{"formula": "GaAs", "sg": "P42/mnm", "xc": "r2SCAN+D3(BJ)", "cell volume per atom [Å3/atom]": 24, "observed": "GaAs (F-43m): volume = 22.59 Å³/atom (diffraction)"}
{"formula": "trigonal ZrTiSnSe6", "sg": "P3m1, No. 156", "case": "+1.5% uniaxial deformation along [0001]", "xc": "rVV10", "E_strained − E_unstrained [meV/atom]": 0.560, "longitudinal stress in uniaxial tension (+) or compression (−) [GPa]": 0.486}
{"formula": "trigonal Hf3Zr2S6Se4", "sg": "P3m1, No. 156", "xc": "PET-OMat-S+D3(BJ) (machine-learned potential)", "remark": "without LO-TO splitting", "highest-frequency Γ mode without LO–TO splitting [cm-1]": 341}
{"formula": "rhombohedral RbIBrCl", "sg": "R3m, No. 160", "xc": "PET-MAD-S 1.6 (machine-learned potential)", "cell volume per atom [Å3/atom]": 36}
{"formula": "trigonal Ta4CN", "sg": "P-3m1, No. 164", "xc": "SevenNet-l3i5 (machine-learned potential)", "cell volume per atom [Å3/atom]": 14}
{"formula": "TlBiS2", "sg": "R-3m", "case": "at 1 GPa", "xc": "DFT (r2SCAN)", "calculated band-gap energy [eV]": 0.6, "observed": "TlBiS2 (R-3m) at ambient pressure: band gap = 0.4 eV"}
{"formula": "MgSc2HfO6", "sg": "R-3", "xc": "DFT (r2SCAN)", "c13 [GPa]": 44.58, "c33 [GPa]": 154.1, "c44 [GPa]": 47.13, "isotropic Poisson ratio (VRH)": 0.250, "longitudinal wave velocity of the polycrystalline aggregate [km/s]": 6.604, "vt (polycrystal) [km/s]": 3.812}
{"formula": "rhombohedral CaCe2ZrO6", "sg": "R-3, No. 148", "xc": "hybrid DFT (HSE06)", "net magnetization [Bohr magnetons per atom]": 0.2}
{"formula": "Li2PbGeS4", "sg": "I-42m", "xc": "hybrid DFT (HSE06)", "cell volume per atom [Å3/atom]": 21}
{"formula": "monoclinic K2H2S", "sg": "C2/c, No. 15", "xc": "MACE-MPA-0 (machine-learned potential)", "wavenumber of the lowest-lying optical phonon at the Brillouin zone centre (negative if imaginary) [cm-1]": -172.2}
{"formula": "rhombohedral Mg3BeS4", "sg": "R-3m, No. 166", "xc": "optPBE-vdW", "conduction-band effective mass [m0]": 0.38}
{"formula": "L11 PtCu", "sg": "R-3m", "case": "at 9 GPa", "xc": "DFT-LDA", "average DOS within approximately ±0.2 eV of the Fermi level [states/eV per atom]": 0.391, "average Fermi velocity [10⁵ m/s]": 7.881}
{"formula": "monoclinic Sn2PbSiO8", "sg": "C2/m, No. 12", "xc": "DFT (PBEsol)", "formation energy from the elements [eV per atom]": -1.7}
{"formula": "cubic TaAlCo4", "sg": "F-43m, No. 216", "xc": "hybrid DFT (HSE06)", "formation energy from the elements [eV per atom]": 0.3}
{"formula": "triclinic In2AlGaSe4", "sg": "P1, No. 1", "xc": "PBEsol+D3(BJ)", "directionally averaged hole effective mass (harmonic mean) [m0]": 0.514}
{"formula": "orthorhombic MoC", "sg": "Cmcm, No. 63", "case": "at 12 GPa", "xc": "HSE12", "calculated band-gap energy [eV]": 0.0, "observed": "MoC (phase not stated) at ambient pressure: band gap = 0 eV (a metal, no gap)"}